Task: estimate the LDA result for tetragonal CuAlSnTe4 (I-4).
Answer: formation energy -0.23 eV/atom

Task: estimate the HSE06 result for rock-salt YN (Fm-3m) (+1.5% uniaxial strain along [001]).
Answer: theoretical band gap 1.06 eV
When unstrained YN (Fm-3m) is measured, the band gap is 1.5 eV.

Q: What does r2SCAN give for monoclinic magnesium tetraphosphide (P21/c) (at p = 2.5 GPa) (remark: without LO-TO splitting)?
A: The highest zone-center phonon is 501 cm-1.

Task: estimate the DD-RSH-CAM result for orthorhombic Pb2CdS3 (Immm) (under biaxial strain of +4.5% in the (001) plane, other dimensions fixed).
Answer: theoretical smallest direct gap 1.767 eV

Task: estimate the PBEsol result for tetragonal Cd5S3Te2 (I-4m2) (uniaxial [001] strain of -2.25%).
Answer: volume 28.0 Å³/atom

Q: What does PET-OMat-S (machine-learned potential) give for orthorhombic RhAl2 (Cmcm)?
A: The volume is 14.3 Å³/atom.

Q: What does r2SCAN give for Ge4SnSe3Te2 (R3m)?
A: The formation energy is -0.15 eV/atom.

Task: estimate the MACE-MPA-0 (machine-learned potential) result for orthorhombic Sc2AuAl3 (Pmm2).
Answer: shear modulus (Hill average) 59.82 GPa, Young's modulus (Hill average) 146.3 GPa, Poisson's ratio (Hill average) 0.223, longitudinal speed of sound in a polycrystal 5.540 km/s, transverse speed of sound in a polycrystal 3.308 km/s and elastic Debye temperature 411.2 K

Task: estimate the r2SCAN result for rhombohedral CaYPS (R3m).
Answer: lattice constant a 4.035 Å, lattice constant c 19.90 Å, density 3.410 g/cm³ and mean distance to the nearest neighbour 2.824 Å

Task: estimate the LDA result for rhombohedral FeNi2Te3 (R-3c) (remark: doubtful: it includes the strain energy of another functional's geometry).
Answer: energy of mixing from FeTe and NiTe in the P63/mmc structure 32.08 meV/atom

Task: estimate the r2SCAN result for SrPdZn (P-6m2).
Answer: volume 24.0 Å³/atom

Task: estimate the PBEsol result for tetragonal MgCdZn2Se4 (I-42m).
Answer: theoretical smallest direct gap 1.279 eV

Task: estimate the rev-vdW-DF2 result for Ba2CaWO6 (C2/m) (+1% uniaxial strain along [001]).
Answer: energy relative to the unstrained cell 0.772 meV/atom and uniaxial stress, positive in tension 1.695 GPa

Q: What does MACE-MPA-0+D3(BJ) (machine-learned potential) give for monoclinic SrGa4O7 (C2/c) (uniaxial [001] strain of +0.8%)?
A: The lowest optical phonon at the zone centre (negative if imaginary) is 68.51 cm⁻¹.

Q: What does PET-OMat-S (machine-learned potential) give for AgInSe2 (C2/m)?
A: The volume is 28.8 Å³/atom.
As measured, AgInSe2 (I-42d) has a volume of 27.00 Å³/atom (diffraction).

Q: What does PET-OMat-S (machine-learned potential) give for Ir3Ni2 (C2/m)?
A: The lowest optical phonon at the zone centre (negative if imaginary) is 125.4 cm⁻¹.

Q: What does PBEsol give for HfSiO4 (I41/amd) (+1% biaxial strain in the (001) plane)?
A: The volume is 10.9 Å³/atom.
In experiments on unstrained HfSiO4 (I41/amd), the volume is 10.73 Å³/atom (diffraction).

Q: What does PET-OMAD-S (machine-learned potential) give for LaTiSi3 (P63/mmc) (remark: without LO-TO splitting)?
A: The highest zone-center phonon is 453 cm-1.

Q: What does PET-OMat-S (machine-learned potential) give for orthorhombic MgZnO2 (Pmmn) (at p = 4 GPa)?
A: The volume is 9.7 Å³/atom.

Task: estimate the r2SCAN result for monoclinic Ca5P8 (C2/m).
Answer: formation energy -1.08 eV/atom

Task: estimate the HSE06 result for tetragonal RhPd3 (I4/mmm).
Answer: magnetic moment 0.71 μB/atom

Q: What does r2SCAN+rVV10 give for cubic ZrNbAl4 (F-43m) ((001) biaxial strain, ε = -0.5%)?
A: The theoretical band gap is 0.00 eV.

Task: estimate the WC result for orthorhombic KNa2ZnH5 (Immm).
Answer: volume 12.9 Å³/atom

Q: What does LDA give for orthorhombic Ca2MgIn3Zn4 (C222)?
A: The formation energy is -0.30 eV/atom.

Task: estimate the rMS-RPBEl result for monoclinic InZn2 (C2/m).
Answer: volume 18.3 Å³/atom

Task: estimate the HSE06+D3(BJ) result for P2Te2S (R-3m).
Answer: formation energy 0.10 eV/atom

Task: estimate the r2SCAN+D3(BJ) result for triclinic Te2O3F2 (P-1) ((001) biaxial strain, ε = +2%).
Answer: strain normal to the (001) plane -0.661 %

Q: What does r2SCAN give for tetragonal YZrIn (I4mm)?
A: The formation energy is -0.31 eV/atom.

Q: What does LDA give for rhombohedral Mg2Cd3S4Se (R3m)?
A: The formation energy is -0.93 eV/atom.

Task: estimate the PBEsol result for CsSnP (R3m).
Answer: electron effective mass 0.31 m_e

Task: estimate the r2SCAN result for rhombohedral zinc hexafluorozirconate (R-3).
Answer: formation energy -3.49 eV/atom

Q: What does r2SCAN+SOC give for rhombohedral Ti2NP (R3m)?
A: The formation energy is -1.54 eV/atom.